Computed values

With PBE, we obtain for LuPdGe in P63mc a formation energy of -0.87 eV per atom.
Calculations on HgZnSe₂ in P3m1 with PBE+D3(BJ) (remark: without LO-TO splitting) yield a highest zone-center phonon of 208 cm⁻¹.
Calculations on Cu₂ZnTiS₄ in Pmn2₁ with r²SCAN yield a computed band gap of 1.05 eV.
With PBE, we obtain for MgZn₅O₆ in Cm (under biaxial strain of -2.25% in the (001) plane, other dimensions fixed) a computed band gap of 1.14 eV.
Calculations on YScTa2O8 in P2 (-0.75% uniaxial strain along [100]) with LDA (remark: doubtful) yield an electron effective mass of 3.27 electron masses.
Calculations on Tl₂In₂IClBr₂ in P4mm with PBE (remark: without LO-TO splitting) yield a highest zone-center phonon of 107 cm⁻¹.
Calculations on HGaO2 in Pnnm with r²SCAN (remark: doubtful: it includes the strain energy of another functional's geometry) yield an energy relative to the Pmn21 structure of 13.28 meV/atom.
With PET-OMAD-S (machine-learned potential), we obtain for Sb₂AsPO₁₀ in C2 (under uniaxial strain of +1.5% in the [001] direction) an energy relative to the unstrained cell of 1.931 meV/atom and a uniaxial stress, positive in tension of 3.121 GPa.
With PBE, we obtain for NaCl-type CuO a volume of 9.6 Å³ per atom. Experiment gives CuO (C2/c) a volume of 10.13 Å³/atom (diffraction).
Calculations on 2H-WTe₂ in P6₃/mmc with r2SCAN+rVV10 yield a lowest optical phonon at the zone centre (negative if imaginary) of 21.41 cm⁻¹.
With PET-OMat-S (machine-learned potential), we obtain for PdNiSi₄ in R3̄m (remark: doubtful: it relaxed to a cell whose proportions differ from the given one's by over 8%; without LO-TO splitting) a highest zone-center phonon of 336 cm⁻¹.
With PBEsol, we obtain for LaMnAl₂ in P4/mmm a volume of 17.8 Å³ per atom.
Calculations on Ag₂InSn in P3m1 (under biaxial strain of +2% in the (0001) plane, other dimensions fixed) with PBEsol yield a mean distance to the nearest neighbour of 2.914 Å, a shortest distance from Sn to its first shell of neighbours of 2.943 Å and a longest distance from Sn to its first shell of neighbours of 3.325 Å.
With PBE, we obtain for HfSnW₂N₄O₄ in Cm a formation energy of -1.32 eV per atom.
Calculations on TiVI₆ in P3̄1m with LDA (VWN) yield a computed band gap of 0.00 eV.
With PBEsol, we obtain for In₃AlSbAs₃ in P3m1 (remark: without LO-TO splitting) a highest zone-center phonon of 298 cm⁻¹.
Calculations on Pt₃S₂Se₄ in Cm (under uniaxial strain of -1% in the [001] direction) with LDA yield a lattice constant a of 11.34 Å, a lattice constant b of 3.693 Å, a lattice constant c of 7.822 Å, a density of 9.788 g/cm³, a mean distance to the nearest neighbour of 2.435 Å and a shortest distance from S to its first shell of neighbours of 2.390 Å.
Calculations on LuTe₂ in P4/nmm with PBE (remark: doubtful: it includes the strain energy of another functional's geometry) yield a formation energy of -0.99 eV per atom.
With LDA, we obtain for HfZrC2 in P4/mmm a density of states within about 0.2 eV of the Fermi level of 0.145 states/eV per atom.
With PBE+D3(BJ), we obtain for NbWSSe₃ in P3m1 (+2% biaxial strain parallel to (0001)) a density of states within about 0.2 eV of the Fermi level of 0.502 states/eV per atom, an energy relative to the unstrained cell of 10.24 meV/atom and a mean in-plane stress, positive in tension of 4.184 GPa.
With PET-OMat-S (machine-learned potential), we obtain for SnF₂ in P4₁2₁2 (under uniaxial strain of +1.6% in the [100] direction) a volume of 19.5 Å³ per atom. In experiments on unstrained SnF2 (P212121), the volume is 18.11 Å³/atom (diffraction).
Calculations on hexagonal close-packed Sn (hexagonal close-packed starting structure) with TPSS yield a volume of 26.9 Å³ per atom. Experimentally, Sn (I41/amd) has a volume of 27.05 Å³/atom (diffraction).
Calculations on Fe₂CoPt in Amm2 with MACE-MPA-0 (machine-learned potential) (remark: without LO-TO splitting) yield a highest zone-center phonon of 240 cm⁻¹.
With r²SCAN, we obtain for BaTiO3 in Amm2 a volume of 13.0 Å³ per atom. Experimentally, it has a volume of 12.87 Å³/atom (diffraction).
With PBEsol, we obtain for NbW2Mo2Si10 in Fmmm (+0.8% biaxial strain in the (100) plane) a volume of 13.7 Å³ per atom.
With HSE06, we obtain for perovskite-type RbNbO₃ in Amm2 a computed smallest direct gap of 4.349 eV.
Calculations on beta-Zr₂N₂S with r²SCAN yield a hole mass (harmonic mean over directions) of 0.480 m_e.
With PET-MAD-S 1.6 (machine-learned potential), we obtain for TaW2Mo2C5 in P-6m2 (P-6m2 order with 7% unlike pairs) an energy relative to the P3m1 order with 20% unlike pairs of -1.614 meV/atom.
With r²SCAN, we obtain for NiNaF3 in Pm-3m (on the lattice of NiHgF3) a computed band gap of 2.42 eV.
Calculations on SrTiO₃ in R3m with LAK (remark: doubtful) yield a hole mass (harmonic mean over directions) of 1.187 m_e.
With revPBE, we obtain for HfZrO₄ in P4̄m2 (under uniaxial strain of +3.6% in the [001] direction) a volume of 12.0 Å³ per atom.
Calculations on Sc4GeAlC2 in P-6m2 (-3% uniaxial strain along [0001]) with PET-OMat-S (machine-learned potential) yield a volume of 17.0 Å³ per atom.